DFT results

According to HSE06@PBE, Ge₂CO₆ [C222, #21] has a calculated E_g (direct) of 4.957 eV.

At the DFT (PBEsol) level, GeO₂ (germanium dioxide) [R32, #155] shows an atomic volume of 18.7 Å^3/atom. Experimentally, GeO2 (P42/mnm) has a volume of 9.26 Å³/atom (diffraction).

At the optB88-vdW level, ScNbPSe₂ [R3m, #160] shows a formation energy from the elements of -1.21 eV per atom.

At the DFT (r2SCAN) level, Na2MoO4 [Fd-3m] (+1% biaxial strain in the (001) plane) shows an atomic volume of 13.5 Å^3/atom. As measured, unstrained Na2MoO4 (Fd-3m) has a volume of 13.50 Å³/atom (298 K, diffraction).

According to PBE0@PBE, LiInHf2O6 [R3] has a calculated band-gap energy of 6.52 eV.

According to DFT (PBEsol), RuCo₃GeSi₃ [R3, #146] (-1.5% equibiaxial strain in (0001)) (remark: doubtful) has a strain energy of 6.143 meV per atom and a direction-averaged in-plane stress σ_ip (positive for tension) of -5.861 GPa.

At the MACE-MPA-0 (machine-learned potential) level, In₅P₃Sb₂ [Cm, #8] (+2.4% equibiaxial strain in (001)) shows an atomic volume of 30.6 Å^3/atom.

At the AM05 level, HfNbCrN3 [P3m1] (+2% uniaxial strain along [0001], other dimensions held) shows a net spin moment of 0.38 Bohr magnetons per atom.